Calculated properties

| crystal | symmetry | system | functional | remark | result | experiment |
|---|---|---|---|---|---|---|
| cubic B4AsP3 | P-43m, No. 215 | (110) surface plane | r2SCAN meta-GGA | - | surface energy γ 1.93 J/m2 | - |
| tetragonal MgNiGa5 | P4/mmm, No. 123 | - | r2SCAN meta-GGA | - | volume per atom 16.2 Å^3/atom | - |
| NbN-gated GaN with a 12-monolayer nitride barrier (layer sequence 7×Al, 1×In, 4×Al) and In in channel monolayer 3 at strain ε = −0.3% | - | - | Our DFT code (PBE) | planes in order from the GaN | carrier density per unit area 14.8 10¹²/cm²; lowest buckling distance among the nitride planes 0.58 angstrom; depth of the two-dimensional electron gas 5.92 angstrom; sub-band separation 0.803 eV | - |
| rhombohedral ThNF | R-3m, No. 166 | - | r2SCAN meta-GGA | - | bulk modulus B0 147 GPa | - |
| orthorhombic Li6SnGe2O9 | Cmc2_1, No. 36 | - | r2SCAN meta-GGA | - | crystallographic density Dx 3.76 g cm⁻³; formation energy ΔEcp relative to the most competing phases 55 meV/atom; cohesive energy of the solid 4.61 eV/atom | - |
| YRe2BC | Cmcm | - | r2SCAN meta-GGA | - | E_f -0.45 eV/atom | - |
| SrSeO3 | P21/m | - | rev-vdW-DF2 | - | volume per atom 15.4 Å^3/atom | volume 15.29 Å³/atom (295 K, diffraction) |
| cubic LiRuGa2 | Fm-3m, No. 225 | - | r2SCAN+rVV10 | - | volume per atom 13.4 Å^3/atom | volume 14.03 Å³/atom (diffraction) |
| Pt | - | (111) surface plane | r2SCAN+rVV10 | - | surface energy γ 2.09 J/m2 | Pt (Fm-3m): mean surface energy 2.28 J/m² (solid at melting point) |
| BP grown in a hydrogen ambient (10^−1 bar, 1100 °C, anion share 0.5) with Be at a doping level of 10^18 cm⁻³ and given a post-growth anneal at 700 °C | - | - | Our DFT code (r2SCAN) | in holes, at the solubility limit | log10 of the doping limit per cubic centimeter 19.13 | - |
| rhombohedral Sr3Ti2Nb2O12 | R3, No. 146 | - | HSE06 hybrid DFT | - | calculated minimum vertical gap between the valence and conduction bands 3.58 eV | - |
| 2H-AuAlO2 | P63/mmc | - | r2SCAN+rVV10 | - | net magnetization 0.00 μB/atom | - |
| monoclinic PoOCl2 | P2_1/m, No. 11 | - | DD-r2SCANH with spin-orbit coupling | - | DD-r²SCANH Eg(min. direct) − Eg(fundamental) 0.02 eV | - |
| hexagonal GdNiIn | P-62m, No. 189 | - | r2SCAN meta-GGA | - | volume per atom 20.4 Å^3/atom | - |
| chromium(III) impurity in Cs2LiInF6 at a pressure of 1.5 gigapascals | - | - | VASP and PySCF (embedded CASSCF) | - | ²E_g energy level 2.442 eV; Stokes shift of the ⁴T_2 band 0.364 eV; emission photon energy 1.379 eV | - |
| tetragonal Pd4In | I4/m, No. 87 | - | r2SCAN meta-GGA | - | volume per atom 15.7 Å^3/atom | - |
| rhombohedral CaAlGeH | R-3m, No. 166 | (0001) surface plane | r2SCAN+rVV10 | - | ionization potential (IP) 3.11 eV | - |
| tetragonal TbScCl6 | P4_2nm, No. 102 | (110) surface plane | r2SCAN+rVV10 | - | ΔE_ads(CO) with the XC functional of this run -0.73 eV | - |
| monoclinic GdO(OH) | P2_1/m, No. 11 | - | r2SCAN meta-GGA | - | mean specific surface energy of the Wulff polyhedron 0.63 J/m2; percentage area of the main crystallographic form in the equilibrium habit 34 %; equilibrium crystal shape (ECS) flatness 1.61; particle elongation (Gibbs–Wulff construction) 1.16; equilibrium crystal shape (ECS) sphericity Ψ 0.85; energy of formation of a 5 nm nanocrystal -2.718 eV/atom | - |
| fluorite-type NbH2 | Fm-3m, No. 225 | (111) surface plane | r2SCAN+rVV10 | - | surface energy γ 1.44 J/m2 | - |
| monoclinic Li2HfO3 | C2/c, No. 15 | - | r2SCAN with spin-orbit coupling, ΔSCF scaled to measurement | - | Bi³⁺ ¹S_0 → ³P_1 absorption energy 3.97 eV | - |
| tetragonal Sc2Pt2In | P4/mbm, No. 127 | - | r2SCAN meta-GGA | - | volume per atom 19.0 Å^3/atom | - |
| tetragonal Gd5Ni3 | I4/mcm, No. 140 | - | r2SCAN meta-GGA | - | largest atom-resolved magnetic moment 7.31 Bohr magnetons; saturation magnetization 2.46 T; abs((N_↑ − N_↓)/(N_↑ + N_↓)) at EF 45 %; energetic preference for ferromagnetism over the lowest-lying alternative ordering 5 meV per magnetic atom | - |
| D023 ZrAl3 | I4/mmm | (112) surface | r2SCAN meta-GGA | - | surface energy γ 1.70 J/m2 | - |